[r²SCAN] orthorhombic TiNbAl₆ (Cmme, #67), at 8 GPa: maximum distance from Al to its first-shell neighbors = 2.829 Å, volumetric change = -5.509 %
[PBEsol] rhombohedral Pt₄GeTe₅ (R3̄m, #166), +2.4% biaxial strain in the (11-20) plane: mean atomic volume = 22 A^3/atom
[LDA] orthorhombic CrRhNi₂ (F222, #22), -2.4% biaxial strain in the (001) plane: mean density of states in a window of roughly ±0.4 eV centred on EF = 1.303 states/eV per atom, maximum atom-resolved spin moment = 0.923 μB
[r²SCAN] tetragonal Sr₂RhNiSi₂ (P4̄m2, #115): mean atomic volume = 24 A^3/atom
[r²SCAN] tetragonal ScPd₈ (I4/mmm, #139): density ρ = 10.84 g cm⁻³, mean nearest-neighbor separation = 2.778 Å, cell parameter a = 8.362 Å, lattice parameter c = 3.927 Å, mean distance between the scandium site and the 12 closest atoms = 2.782 Å
[PBEsol] monoclinic ordered InP₀.₅As₀.₅ (Pm, #6), +1.5% biaxial strain in the (100) plane: elastic strain energy = 3.588 meV/atom, half-trace of the in-plane stress tensor (compression negative) = 1.449 GPa
[HSE06] orthorhombic Ag₃PS₄ (Pmn2₁, #31), -1.2% uniaxial strain along [010]: calculated Eg^dir = 2.224 eV; vs experimental value: unstrained Ag3PS4 (Pmn21): band gap 2.43 eV (powder, diffuse reflectance)
[PBEsol] Mn5Ga2Ge (I-4m2) (remark: not the ground state): mean atomic volume = 12 A^3/atom
[PET-OMat-S (machine-learned potential)] tetragonal AuAg (I4₁/amd, #141), started as I41/amd: GH = 23.53 GPa, Young's modulus (Voigt–Reuss–Hill average) = 65.94 GPa, C11 = 130.3 GPa, C12 = 100.0 GPa, C13 = 103.0 GPa, C33 = 130.1 GPa
[PBEsol+SOC] tetragonal LaMnNP (P4/nmm, #129): total magnetic moment per atom = 0.4 μB/atom
[PBEsol] CdGa4As4Se (R3m): mean atomic volume = 24 A^3/atom
[MACE-MPA-0 (machine-learned potential)] Ca2YSe3 (P-3m1), on the lattice of Ca2YS3: incompressibility = 93 GPa
[HSE06] orthorhombic Rb₂Li₂ZrS₄ (C222, #21): calculated Eg^dir = 4.017 eV, hole effective mass (harmonic mean over directions) = 1.214 mₑ
[v2-sregTM] tetragonal Ti₄MnAu₃ (P4/mmm, #123) (remark: doubtful): total magnetic moment per atom = 0.2 μB/atom
[rev-vdW-DF2] hexagonal HfSSe (P6₃mc, #186), +0.75% uniaxial strain along [1-100]: elastic strain energy = 0.462 meV/atom, uniaxial tensile stress (negative in compression) = 0.908 GPa
[TM] 2H-WTe₂ (P6₃/mmc, #194), at 1 GPa (remark: doubtful): hole effective mass (harmonic mean over directions) = 1.204 mₑ
[HSE06] A15 Ta₃Sn, at 4 GPa: calculated band gap = 0.0 eV; vs experimental value: Ta3Sn (A15, Pm-3n) at ambient pressure: band gap 0 eV (a metal, no gap)
[r²SCAN+rVV10+SOC] monoclinic C₂H₄O₂SSe (Pc, #7): mean atomic volume = 11 A^3/atom; vs experimental value: volume 11.87 Å³/atom (173 K, diffraction)
[PET-OMat-S (machine-learned potential)] trigonal Ag₃In₂ (P3̄m1, #164): GH = 14.66 GPa, Young's modulus (Voigt–Reuss–Hill average) = 40.93 GPa, C11 = 83.48 GPa, C12 = 62.14 GPa, C13 = 42.29 GPa, C33 = 135.8 GPa
[SevenNet-l3i5 (machine-learned potential)] rhombohedral AgCuF₆ (R3̄, #148): C44 = 23.18 GPa, polycrystalline Poisson's ratio ν (Hill average) = 0.216, speed of sound (longitudinal, polycrystalline) = 3.538 km/s, transverse wave speed cT in a polycrystalline solid = 2.130 km/s, Debye characteristic temperature from elastic data = 282.8 K
[HSE06+D3(BJ)] monoclinic AgNbS₃ (P2₁/m, #11): calculated Eg^dir = 0.649 eV
[LDA] cubic NbV₄Rh (F4̄3m, #216), -1.5% uniaxial strain along [001]: mean density of states in a window of roughly ±0.2 eV centred on EF = 1.230 states/eV per atom, elastic strain energy = 1.752 meV/atom, uniaxial tensile stress (negative in compression) = -2.743 GPa
[LDA] orthorhombic CuNi₂AuIn₂ (Cmmm, #65): mean density of states in a window of roughly ±0.2 eV centred on EF = 0.506 states/eV per atom
[TASK] trigonal B₃P₂As (P3m1, #156): calculated Eg^dir = 3.119 eV